Calculated properties

## In$_{2}$P$_{2}$Sr in #166
HSE06+D3 results
calculated smallest direct gap: 1.17 eV
calculated E$_{g}$ (with SOC): 1.17 eV
ρ: 5.02 g/cm³
formation energy with respect to competing phases: -59 meV atom⁻¹

## As$_{7}$Cs$_{7}$S$_{15}$Si in #1
r2SCAN+rVV10 results
calculated smallest direct gap: 1.94 eV

## CuKLu$_{2}$S$_{4}$ in #63
HSE results
calculated smallest direct gap: 2.18 eV
calculated E$_{g}$ (with SOC): 2.02 eV

## Cl$_{9}$Cs$_{3}$Lu$_{2}$ in #167
HSE results
calculated smallest direct gap: 6.61 eV

## KLi3Si4O10 in C2/m
HSE results
calculated smallest direct gap: 6.29 eV

## Br$_{2}$Cl$_{4}$GaI$_{3}$Sn$_{3}$ in #147
HSE06+D3 results
calculated smallest direct gap: 2.81 eV
ρ: 4.09 g/cm³

## ordered Ga$_{0.5}$Al$_{0.5}$N in #33
HSE results
calculated smallest direct gap: 4.40 eV
ρ: 4.76 g/cm³
formation energy with respect to competing phases: 2 meV atom⁻¹

## clinoenstatite (magnesium metasilicate) in #14
HSE results
calculated smallest direct gap: 6.74 eV
ρ: 3.19 g/cm³
formation energy with respect to competing phases: 5 meV atom⁻¹
measured: density = 3.19 g/cm³ (clinoenstatite); MgSiO3 (enstatite, Pbca): band gap = 8.8 eV (300 K, normal-incidence specular reflectance)

## CeO$_{4}$Th in #166
HSE results
calculated smallest direct gap: 3.58 eV

## magnesium orthostannate (Mg$_{2}$SnO$_{4}$) in #91
r²SCAN results
calculated smallest direct gap: 3.87 eV

## Nb$_{4}$P$_{2}$S$_{21}$ in #5
HSE results
calculated smallest direct gap: 2.17 eV
calculated E$_{g}$ (with SOC): 2.17 eV

## AsTe$_{3}$ in #1
HSE results
calculated smallest direct gap: 0.51 eV
calculated E$_{g}$ (with SOC): 0.37 eV

## AsCa$_{4}$S$_{4}$Sm in #87
r2SCAN+rVV10 results
remark: 4f levels left out
calculated smallest direct gap: 1.16 eV

## titanium dioxide-II in #60
HSE results
calculated smallest direct gap: 4.25 eV
measured: TiO2 (anatase, I41/amd): smallest direct gap = 3.5 eV

## Li3GeBO5 in Pna21
HSE results
calculated smallest direct gap: 6.72 eV
calculated E$_{g}$ (with SOC): 6.70 eV

## silver indium sulfide (AgInS$_{2}$) in #33
HSE results
calculated smallest direct gap: 1.66 eV
calculated E$_{g}$ (with SOC): 1.65 eV
ρ: 4.79 g/cm³
formation energy with respect to competing phases: -63 meV atom⁻¹
measured: band gap = 1.98 eV (300 K, polarized electroreflectance); AgInS2 (chalcopyrite, I-42d): density = 5 g/cm³ (X-ray)

## GeMnO$_{4}$ in #109
HSE results
calculated smallest direct gap: 2.84 eV
calculated E$_{g}$ (with SOC): 2.49 eV

## GdO$_{6}$Rb$_{3}$Sc$_{2}$ in #122
HSE results
calculated smallest direct gap: 4.63 eV
calculated E$_{g}$ (with SOC): 4.58 eV
ρ: 4.07 g/cm³
formation energy with respect to competing phases: 45 meV atom⁻¹

## Mg$_{4}$N$_{4}$OSr$_{3}$ in #166
HSE results
calculated smallest direct gap: 3.11 eV

## Ag$_{5}$BiCs$_{12}$CuTe$_{24}$V$_{5}$ in #1
HSE results
calculated smallest direct gap: 1.48 eV
calculated E$_{g}$ (with SOC): 1.23 eV

## lithium bismuthate (LiBiO$_{3}$) in #148
HSE results
calculated smallest direct gap: 2.86 eV
calculated E$_{g}$ (with SOC): 2.69 eV
measured: LiBiO3 (Pccn): band gap = 1.63 eV, optical gap = 1.8 eV (diffuse reflectance)

## AsGa$_{3}$In$_{4}$O$_{13}$ in #148
HSE results
calculated smallest direct gap: 2.63 eV
calculated E$_{g}$ (with SOC): 2.42 eV

## Be$_{2}$C$_{3}$Si$_{2}$ in #137
HSE results
calculated smallest direct gap: 1.75 eV

## NaCaO(OH) in P21
r2SCAN+rVV10 results
calculated smallest direct gap: 3.73 eV